Within PET-OMat-S (machine-learned potential), IrNiCu2 (P3m1) is found to have an elastic modulus C44 of 58.40 GPa, a highest Γ-point phonon frequency of the simulation cell of 258.2 cm-1, a VRH Poisson's ratio of 0.323, an aggregate compressional wave velocity V_P of 4.845 km/s, a v_t (polycrystal) of 2.478 km/s and a Debye characteristic temperature from elastic data of 355.6 K.
Cu1 Ni1 Ti2 (P4/nmm, #129) was studied in PET-OMat-S (machine-learned potential), where its elastic modulus C44 equals 80.36 GPa, its highest Γ-point phonon frequency of the simulation cell equals 298.0 cm-1, its VRH Poisson's ratio equals 0.299, its aggregate compressional wave velocity V_P equals 5.835 km/s, its v_t (polycrystal) equals 3.123 km/s and its Debye characteristic temperature from elastic data equals 431.6 K.
2H-WSe₂ was studied in PBE+D3(BJ), where its elastic modulus C44 equals 23.45 GPa and its VRH Poisson's ratio equals 0.191. Experiment gives WSe2 (2H, P63/mmc) a C44 of 18.6 GPa (few layers, 300 K, Raman spectroscopy with linear chain analysis).
Within PET-OMat-S (machine-learned potential), Al1 Cu1 Ni1 Ti1 (P4mm, #99) is found to have an elastic modulus C44 of 90.16 GPa, a highest Γ-point phonon frequency of the simulation cell of 292.1 cm-1 and a VRH Poisson's ratio of 0.394.
C1 F1 La2 (R-3m, #166) was studied in PET-MAD-S 1.6 (machine-learned potential), where its elastic modulus C44 equals 50.34 GPa.
Within PET-OMat-S (machine-learned potential), In2MnNi (P4/mmm) is found to have an elastic modulus C44 of 52.26 GPa, a highest Γ-point phonon frequency of the simulation cell of 190.9 cm-1, a VRH Poisson's ratio of 0.303, an aggregate compressional wave velocity V_P of 3.755 km/s, a v_t (polycrystal) of 1.998 km/s and a Debye characteristic temperature from elastic data of 260.6 K.
CuAu-ordered GaP₀.₅As₀.₅ was studied in GFN1-xTB (tight binding), where its elastic modulus C44 equals 40.27 GPa, its VRH Poisson's ratio equals 0.279, its theoretical Vickers hardness (H_v, empirical model) equals 4.929 GPa, its aggregate compressional wave velocity V_P equals 4.923 km/s, its v_t (polycrystal) equals 2.726 km/s and its Debye characteristic temperature from elastic data equals 317.1 K.
Within PET-MAD-S 1.6 (machine-learned potential), Pb1 S1 Sn1 Te1 (P4/mmm, #123) is found to have an elastic modulus C44 of 11.71 GPa and a highest Γ-point phonon frequency of the simulation cell of 96.65 cm-1.
ordered NiSb₀.₅As₀.₅ (P-6m2, #187) was studied in PET-OMat-S (machine-learned potential), where its elastic modulus C44 equals 40.80 GPa and its highest Γ-point phonon frequency of the simulation cell equals 270.1 cm-1.
Se4 Sn1 Ti1 (P3m1, #156) was studied in SevenNet-l3i5+D3(BJ) (machine-learned potential), where its elastic modulus C44 equals 6.70 GPa, its highest Γ-point phonon frequency of the simulation cell equals 275.5 cm-1 and its VRH Poisson's ratio equals 0.302.
Mo1 Si2 Ti1 (P-6m2, #187) was studied in PET-OMAD-S (machine-learned potential), where its elastic modulus C44 equals 159.1 GPa, its highest Γ-point phonon frequency of the simulation cell equals 435.2 cm-1, its VRH Poisson's ratio equals 0.316, its aggregate compressional wave velocity V_P equals 6.582 km/s, its v_t (polycrystal) equals 3.416 km/s and its Debye characteristic temperature from elastic data equals 465.7 K.
HfZrSnSiO8 (I-4m2) (1 + 1 superlattice) was studied in MACE-MPA-0 (machine-learned potential), where its elastic modulus C44 equals 38.90 GPa, its highest Γ-point phonon frequency of the simulation cell equals 910.2 cm-1, its VRH Poisson's ratio equals 0.361, its aggregate compressional wave velocity V_P equals 6.744 km/s, its v_t (polycrystal) equals 3.147 km/s and its Debye characteristic temperature from elastic data equals 455.2 K.